Calculated properties

Within PBEsol+DMFT, rhombohedral PdPt$_3$Te$_3$Se$_5$ [R3] is found to have a calculated electronic band gap of 0.00 eV. Within HISS, a sheet of monoclinic SnSSe [C2/c] (2 monolayers) is found to have a calculated electronic band gap of 2.09 eV. As measured, SnSSe (alloy, P-3m1) has a band gap of 1.59 eV (nanostructure, diffuse reflectance). CrPt4 [I4/m] was studied in HSE06, where its calculated electronic band gap equals 0.00 eV. Within rev-vdW-DF2, the (110) surface of PbClBr [Pnma] (3.9 Å film) is found to have a calculated electronic band gap of 3.19 eV. orthorhombic K$_2$LiAlP$_2$ [Ibam] was studied in HSE06, where its calculated electronic band gap equals 2.72 eV. A (010) film of CdGeN$_2$ (thickness: approx. 14 Å, indexing: ordered cell, substitution: Mg for outermost Cd) was studied in vdW-DF3-opt2, where its calculated electronic band gap equals 1.03 eV. Within HSE03, ThCr2Si2-type RbCo$_2$Se$_2$(100) surface (t$_{film}$ = 7.6 Å) is found to have a calculated electronic band gap of 0.00 eV. Within PBEsol, a (0001) film of MgAg$_3$In$_3$ (thickness: approx. 11 Å, indexing: ordered cell, substitution: Zn for outermost In) is found to have a calculated electronic band gap of 0.00 eV.